How well do first-principles methods describe spinel Zn2SnO4 (Fd-3m)?

Lattice constant a: lab: 8.7 Å (spinel, inverse spinel); 8.65 Å (H1_1 (spinel type), diffraction); 8.665 Å (spinel); 8.61 Å (spinel) | calculated: r²SCAN 8.639 Å; GGA-PBEsol 8.632 Å
Highest zone-center phonon (calculated without LO-TO splitting): lab: 667 cm⁻¹ (inverse spinel, ceramic, 300 K, Raman spectroscopy) | calculated: MACE-MPA-0 (machine-learned potential) 625.4 cm⁻¹; AM05 671 cm⁻¹; r²SCAN 701.6 cm⁻¹; PBEsol+U+SOC 683.8 cm⁻¹; GGA-PBEsol 670.5 cm⁻¹
Density: lab: 6.393 g/cm³ (spinel, X-ray density) | calculated: r²SCAN 6.458 g/cm³; GGA-PBEsol 6.433 g/cm³